Computed values

1. triclinic Sr₂(TeO₃)Br₂ (P1): r²SCAN net magnetic moment 0.00 μB per atom
2. tetragonal ScTaC₂ (I4₁/amd): phonons alone in r²SCAN, at 300 K mean free path of electrons at 300 K in r2SCAN 13.7 nm
3. orthorhombic BaCuSbTe₃ (Pmn2₁): r²SCAN volume 34.6 Å³ per atom
4. tetragonal CsLuO₂ (I-42d): r²SCAN density 6.25 g/cm³, energy above competing phases 19 meV/atom, cohesive energy 5.52 eV/atom [experimental value: CsLuO2 (phase not stated): density = 7.8 g/cm³]
5. hexagonal AcBO₃ (P6₃mc): HSE computed least direct gap 6.00 eV
6. BaCd2Ge2 (I4/mmm): r²SCAN+rVV10, from the optical spectrum plasma energy of the free electrons 3.26 eV
7. trigonal ordered K₀.₅Li₀.₅CdBi (P-3m1): r²SCAN volume 30.1 Å³ per atom
8. PaTaMo2 (Fm-3m): PBEsol, quasi-harmonic to first order mean linear thermal expansion at 300 K by PBEsol 7.9 10⁻⁶/K, mean linear thermal expansion from 300 to 1000 K by PBEsol 8.3 10⁻⁶/K, mean Grüneisen parameter at 300 K by PBEsol 2.00
9. tetragonal Ca₄TiGe₃N₈ (P-4): r²SCAN, at 300 K with vibrations volume at 300 K with vibrations by r2SCAN 13.62 Å³ per atom
10. rhombohedral LiMgF₃ (R3c): r²SCAN density 2.97 g/cm³, energy above competing phases 13 meV/atom, cohesive energy 4.74 eV/atom
11. orthorhombic MnB (Cmcm): phonons alone in PBEsol, with the spins held in order, at 300 K phonon-limited resistivity at 300 K 19.07 μΩ cm, phonon-limited mean free path of electrons at 300 K 5.2 nm [experimental value: MnB (Pnma): resistivity = 57 μΩ cm (293 K)]
12. cubic ThSi (Fm-3m): r²SCAN volume 27.7 Å³ per atom [experimental value: ThSi (Pnma): volume = 24.08 Å³/atom (diffraction)]
13. orthorhombic InS: r²SCAN mean hole mass in r2SCAN 0.41 mₑ, density-of-states mass of the electrons 0.48 mₑ, electron mass in the lightest direction 0.16 mₑ, electron mass in the heaviest direction 0.44 mₑ, electrons' distance to the next band at their edge 1.02 eV, density-of-states mass of the holes 0.67 mₑ [experimental value: electron mass = 0.4 m_e (orthorhombic)]
14. monoclinic Mo₂O₆·H₂O (P2₁): r²SCAN+rVV10 formation energy -1.79 eV per atom
15. monoclinic LiMgBO₃ (C2/c): GW (G0W0 from r²SCAN) computed band gap 8.45 eV
16. rhombohedral LiTiN₃ (R-3m), element: N: r²SCAN, with a core hole mean N 1s binding energy with a core hole 397.43 eV, range of the N 1s binding energies over the sites 7.68 eV
17. K3Ca2SbO6 (C2/m): r²SCAN formation energy -2.26 eV per atom
18. hexagonal CsPbBr₃ (P6₃/mmc): r²SCAN+rVV10 volume 38.8 Å³ per atom [experimental value: CsPbBr3 (Pnma): volume = 39.66 Å³/atom (293 K, diffraction)]
19. hexagonal Ca₂ZnGe₃ (P6₃/mmc): r²SCAN volume 22.2 Å³ per atom
20. 2H-WSeS (P63mc): optB86b-vdW formation energy -0.72 eV per atom
21. tetragonal CrIr (P4/mmm): r²SCAN density 14.90 g/cm³, energy above competing phases 10 meV/atom, cohesive energy 5.55 eV/atom, states at Fermi level 1.31 per eV per atom
22. orthorhombic TiNbS₄ (Pmma): r²SCAN volume 20.4 Å³ per atom
23. orthorhombic K₂AuSb (Cmcm): r²SCAN+rVV10 formation energy -0.58 eV per atom
24. K2SbTe3 (P4/nmm): r²SCAN+rVV10, from the Fermi surface mean plasma frequency 6.80 eV
25. ThSe (P4/nmm), at: M: r²SCAN+rVV10, harmonic lowest optical phonon at Γ (negative if imaginary) by r2SCAN 50 cm⁻¹, highest phonon at Γ without the LO shift by r2SCAN 189 cm⁻¹, lowest phonon among the waves that double the cell (negative if imaginary) by r2SCAN 35 cm⁻¹, most imaginary phonon (negative, or 0 if there is none) by r2SCAN 0 cm⁻¹, top of the phonon spectrum by r2SCAN 192 cm⁻¹, mean phonon frequency by r2SCAN 128 cm⁻¹
26. monoclinic Nb₂O₃Br₄ (C2): r²SCAN+rVV10, averaged at 300 K mean hole mass 1.95 mₑ
27. orthorhombic Li₂GeO₃ (Cmc2₁): HSE volume 10.6 Å³ per atom [experimental value: volume = 10.66 Å³/atom (diffraction)]
28. Mg2In (I4/mmm): GGA-PBEsol density 4.00 g/cm³, states at Fermi level 0.37 per eV per atom
29. rhombohedral Sn₄As₂Te (R-3m): vdW-DF-cx volume 26.8 Å³ per atom
30. CsRbBr6 (R-3m): an independent-particle absorption spectrum (r²SCAN, shifted to HSE06's gap) birefringence at 589 nm 1.233, refractive index at 589 nm 2.15, computed height of the onset of absorption above the band gap 0.22 eV
31. cubic Laves phase SrPd₂ (Fd-3m): r²SCAN resistivity at 300 K of a square wire 8 nm wide in r2SCAN 56.5 μΩ cm
32. cubic MgPd₂Al (Fm-3m): r²SCAN formation energy -0.83 eV per atom